Calculated properties

PBE+D3(BJ) run on BiSbTeSe₂, nanosheet (remark: doubtful) finished: IP = 5.21 eV
DFT-LDA run on orthorhombic HgCd₂S₃ in Imm2, Al_Cd, -0.75% biaxial strain in the (001) plane, 1/10 doping finished: substitution energy = -0.80 eV
DFT-LDA run on orthorhombic ZnMgO₂ in Pmc2₁, (010) facet, 11.2 Å thick film finished: IP = 5.38 eV
DFT (PBE) run on CaCu5-type Pt₅Sr finished: cell parameter a = 5.480 Å, c = 4.404 Å, crystallographic density D_x = 15.41 g/cc, mean NN distance = 2.787 Å, mean nearest-neighbour (NN) distance of strontium for a coordination number of 18 = 3.398 Å; vs measured: a = 5.39, c = 4.37 Å (quoted from Pearson's handbooks), density = 16.14 g/cm³ (Cu5Ca type)
DFT (PBE) run on orthorhombic Al₂Co₃GeO₈ in Imm2 (remark: doubtful) finished: N(E) within ~0.4 eV of E_F = 0.411 states/eV per atom, spin polarisation in the vicinity of the Fermi level = -16.08 %
DFT (PBE) run on rhombohedral NbTaC₂ in R3̄m, (112̄0) facet, 6.3 Å thick film finished: E_surf = 3.19 J/m2
DFT (PBEsol) run on AlBN2 in R3m, (11-20) surface, 11.4 Å film (remark: doubtful: the cells may differ in a second way, such as a distortion that only some of them made, so their differences needn't come from the stated change) finished: IP = 5.20 eV
r2SCAN meta-GGA run on monoclinic Ge₃Si₃N₈ in C2, O_N (site 1 of 4), O doping level: 12.5% (remark: doubtful) finished: calculated maximum bandgap in the neighbourhood of the Fermi energy = 0.607 eV
SCAN run on rhombohedral GeBi₂Te₄ in R3̄m, nanosheet, 2L finished: IP = 4.91 eV
revPBE+D3(BJ) run on MgGeN2 in P3m1, (11-20) surface, 8.0 Å film (remark: doubtful: it includes the strain energy of another functional's geometry) finished: E_surf = 1.70 J/m2
DFT (PBE) run on delafossite copper indium oxide, (101̄0) facet, 4.8 Å thick film finished: mean NN distance = 1.883 Å, slab thickness d between the centres of the outermost atoms = 4.210 Å, shortest nearest-neighbor distance = 1.722 Å
PW91 run on monoclinic ScYN₂ in C2/m, (010) facet, 8.3 Å thick film finished: IP = 2.94 eV